Calculated properties

Ag$_{2}$ZnSiS$_{4}$ [#82] by r²SCAN (remark: without LO-TO splitting) → ω$_{max}$(Γ) 496 cm^-1
MgSnF6 [Fm-3m] by DD-RSH-CAM → calculated bandgap 12.65 eV
ZrRuCo$_{2}$C [#123] by HSE06 → volume per atom 11.7 Å^3/atom
In3P2Sb [I-4m2], at 2 GPa by PBEsol (remark: without LO-TO splitting) → ω$_{max}$(Γ) 311 cm^-1 [measured: In3P2Sb (alloy, F-43m): highest zone-centre phonon = 295 cm⁻¹ (film, room-temperature Raman scattering)]
Ta$_{5}$Pt [#12] by PBEsol → N(E) within ~0.2 eV of E$_{F}$ 0.655 states/eV per atom, Hill shear modulus 82.08 GPa, Hill-averaged Young's modulus 220.1 GPa, Poisson's ratio (Voigt–Reuss–Hill average) 0.341, isotropic aggregate V$_{P}$ 4.372 km s⁻¹, polycrystalline transverse sound velocity 2.150 km s⁻¹
SbAlB$_{2}$P$_{4}$ [#6] by PET-OMat-S (machine-learned potential) (remark: without LO-TO splitting) → ω$_{max}$(Γ) 639 cm^-1
PbHg3Te4 [P-43m] by r2SCAN50 → volume per atom 37.2 Å^3/atom
Rb$_{2}$H$_{2}$SSe [#6] by r²SCAN → unit-cell edge length a 4.646 Å, unit-cell edge length b 5.263 Å, lattice parameter c 7.028 Å, volumetric mass density 2.801 g/cm³, mean nearest-neighbour distance 1.978 Å, angle between the a and c axes of the conventional cell 101.7 degrees
RhPt$_{2}$ [#71] by PBEsol+DMFT → largest screened d-shell local moment in the paramagnetic phase 0.250 μB, largest instantaneous d-electron local moment 1.305 μB, quasiparticle mass renormalisation 1.135
TiCu$_{2}$Ag [#99] by MACE-MPA-0 (machine-learned potential) → volume per atom 14.8 Å^3/atom
Ca3Al4Zn2 [P-62m], on the lattice of Ca3Al4Sn2 by HSE06 (remark: doubtful) → N(E) within ~0.2 eV of E$_{F}$ 0.358 states/eV per atom
WHfSi$_{2}$ [#44] by PBEsol (remark: without LO-TO splitting) → ω$_{max}$(Γ) 413 cm^-1
Co$_{2}$NiZnN [#123] by r2SCAN-L → formation energy from the elements -0.13 eV/atom
ScHfRh$_{2}$ [#225] by PBEsol+DMFT → largest screened d-shell local moment in the paramagnetic phase 0.065 μB, largest instantaneous d-electron local moment 1.207 μB, quasiparticle mass renormalisation 1.065
SrZn$_{3}$ [#166] by BEEF-vdW → formation energy from the elements -0.22 eV/atom
CsRb$_{3}$Pd$_{2}$Te$_{4}$ [#5] by PBEsol → directionally averaged hole effective mass (harmonic mean) 0.516 m_0, Hill shear modulus 7.07 GPa, Hill-averaged Young's modulus 19.26 GPa, highest Γ-point phonon frequency of the simulation cell 201.4 cm^-1, formation energy referenced to the Immm phases of Cs$_{2}$PdTe$_{2}$ and Rb$_{2}$PdTe$_{2}$ 2.390 meV atom⁻¹, Poisson's ratio (Voigt–Reuss–Hill average) 0.361